Simulation summary

SnNaF<sub>2</sub>Br (P2<sub>1</sub>/m)
functional: DFT (PBEsol)
ΔE<sub>f</sub>: -2.06 eV per atom

PbCsSe<sub>3</sub> (P-1)
functional: PET-OMAD-S (machine-learned potential)
ΔE<sub>f</sub>: -0.53 eV per atom

PdNaO<sub>6</sub>I (P312)
functional: MACE-MPA-0 (machine-learned potential)
ΔE<sub>f</sub>: -0.81 eV per atom

Sn<sub>2</sub>SrSe<sub>3</sub> (P-3m1)
functional: SevenNet-0 (machine-learned potential)
ΔE<sub>f</sub>: -0.96 eV per atom

Mn<sub>2</sub>Pt<sub>5</sub>NiLa<sub>4</sub>Si<sub>8</sub> (Fmm2)
functional: SevenNet-l3i5 (machine-learned potential)
ΔE<sub>f</sub>: -0.97 eV per atom

titanium diselenide (P6<sub>3</sub>/mmc), sheet, number of layers: 1
functional: TM
remark: doubtful: it includes the strain energy of another functional's geometry
ΔE<sub>f</sub>: -1.13 eV per atom

Mo<sub>3</sub>Ti<sub>4</sub> (R-3m)
functional: DFT (PBEsol)
ΔE<sub>f</sub>: -0.06 eV per atom

In<sub>4</sub>La<sub>5</sub>Sr (P4/mmm)
functional: DFT (PBEsol)
ΔE<sub>f</sub>: -0.38 eV per atom

LaCO (C2/m)
functional: DFT (PBEsol)
ΔE<sub>f</sub>: -1.91 eV per atom
lab value: formation enthalpy = -1339 kJ/mol for La2O2C2 (CO equilibrium pressure over La2O3 + C)

Sr6AlGaO2 (Fm-3m)
functional: HSE06 hybrid DFT
ΔE<sub>f</sub>: -1.19 eV per atom

Ni<sub>3</sub>MnTe<sub>4</sub> (P-43m)
functional: MACE-MPA-0 (machine-learned potential)
remark: not the ground state
ΔE<sub>f</sub>: -0.19 eV per atom

Sn<sub>2</sub>InLa<sub>6</sub> (P-62m)
functional: DFT-LDA
remark: doubtful: it includes the strain energy of another functional's geometry
ΔE<sub>f</sub>: -0.52 eV per atom

AgCuMg<sub>2</sub>K<sub>2</sub>Se<sub>4</sub> (P-1)
functional: PET-OMat-S (machine-learned potential)
ΔE<sub>f</sub>: -0.93 eV per atom

CuCrS2 (R3m)
functional: DFT (PBEsol)
ΔE<sub>f</sub>: -0.53 eV per atom

Pb4CdS2Te3 (Cm)
functional: HSE06 hybrid DFT
ΔE<sub>f</sub>: -0.46 eV per atom

La<sub>6</sub>GeTe<sub>5</sub> (C2/m)
functional: DFT (PBEsol)
ΔE<sub>f</sub>: -1.52 eV per atom